Calculated properties

At the HSE06 level, HTeTl (P1̄) ((100)-plane biaxial strain: +1.6%) shows a computed min. direct gap of 0.751 eV.
At the rMGGAC level, Cs₂F₆Pd (P3̄m1) (at a pressure of 10 GPa) shows a computed min. direct gap of 3.107 eV.
According to r²SCAN+rVV10, Cs₂MgPbTe₄ (I4̄2m) has a computed min. direct gap of 0.900 eV.
At the rev-vdW-DF2 level, CaCs₂SSe₃Zn₂ (Cm) shows a computed min. direct gap of 1.782 eV.
At the HSE06 level, As₂CaCs₂Mg (P4̄m2) shows a computed min. direct gap of 1.979 eV.
At the WC level, wurtzite BP (P63mc) shows a computed min. direct gap of 2.732 eV. Experiment gives BP (F-43m) a smallest direct gap of 4.25 eV (film, photo- and electroreflectance).
According to HSE06, HfO₄Si (I4₁/amd) ((001)-plane biaxial strain: +1%) has a computed min. direct gap of 7.438 eV.
According to HSE06, Ga₂GeO₄ (Ama2) ((010)-plane biaxial strain: -2%) has a computed min. direct gap of 4.699 eV.
At the LDA level, Ga₃In₃N₈Sc₂ (P3m1) shows a computed min. direct gap of 0.618 eV.
At the r2SCAN level, Ba₂Li₂S₅Zr (C2/m) ((001)-plane biaxial strain: +1%) shows a computed min. direct gap of 1.629 eV.
According to HSE06, CdH₅Rb₃ (I4/mcm) has a computed min. direct gap of 4.242 eV.
At the HSE06 level, F₃O₃Rb₃W (R3) ([11̄00], [112̄0] shear strain component = +1.5%) shows a computed min. direct gap of 6.164 eV.
According to MVS, alpha-Sn (Fd3̄m) ((001)-plane biaxial strain: +1.5%) has a computed min. direct gap of 0.894 eV. In the lab, unstrained Sn (α, Fd-3m) shows a band gap of 0.0 eV (300 K).
According to LDA, MgZrIrIn (F-43m) has a computed min. direct gap of 1.318 eV.
At the HSE06 level, MgS₂SeZn₂ (I4̄m2) ([110], [001] shear strain component = +2.25%) shows a computed min. direct gap of 3.134 eV.
According to HSE06, Al₂GaSb₃ (I4̄m2) (at a pressure of 0.5 GPa) has a computed min. direct gap of 1.424 eV.
According to vdW-DF2, NbO₁₂Rb₄Ta₃ (Im3̄m) (using the K₄Ta₃NbO₁₂ cell parameters) has a computed min. direct gap of 1.968 eV.
At the WC level, ClCsF₆ (R3̄m) shows a computed min. direct gap of 3.422 eV.
At the r2SCAN level, HgMgSe₄Zn₂ (R3m) (using the MgHgZn₂S₄ cell parameters) shows a computed min. direct gap of 1.182 eV.
According to MN15-L, BMg₃N₃ (P4/mmm) has a computed min. direct gap of 0.736 eV.
At the PBEsol+D3(BJ) level, AcO₆ScTe (P312) shows a computed min. direct gap of 2.976 eV.
According to HSE06, AlGa₂InO₆ (R3̄) ((0001)-plane biaxial strain: +1.5%) has a computed min. direct gap of 4.234 eV.
At the HSE06 level, Cd₄SSe₅Zn₂ (P3m1) shows a computed min. direct gap of 1.680 eV.
At the r2SCAN level, H₂KNaPd (I4mm) shows a computed min. direct gap of 0.987 eV.
According to r2SCAN, Cs2CN2 (C2/m) has a computed min. direct gap of 3.291 eV.
According to LC-ωPBE, AsClSe (P6₃mc) has a computed min. direct gap of 5.718 eV.
At the HSE06 level, Sr4As2ClBr (P2/m) shows a computed min. direct gap of 2.054 eV.
According to HLE16, CdZrSeO6 (P312) has a computed min. direct gap of 2.320 eV.
According to rSCAN, HgMg₃S₄ (P4̄3m) ((110)-plane biaxial strain: +2%) has a computed min. direct gap of 2.253 eV.
At the PBEsol level, Al₈CaCdO₁₄ (C2) shows a computed min. direct gap of 3.486 eV.
At the DSH level, MgSO4 (Cmcm) shows a computed min. direct gap of 10.56 eV.
According to HSE06, Al₂BIn₃Sb₆ (Pmm2) has a computed min. direct gap of 0.429 eV and a directionally averaged hole effective mass (harmonic mean) of 0.089 m_0.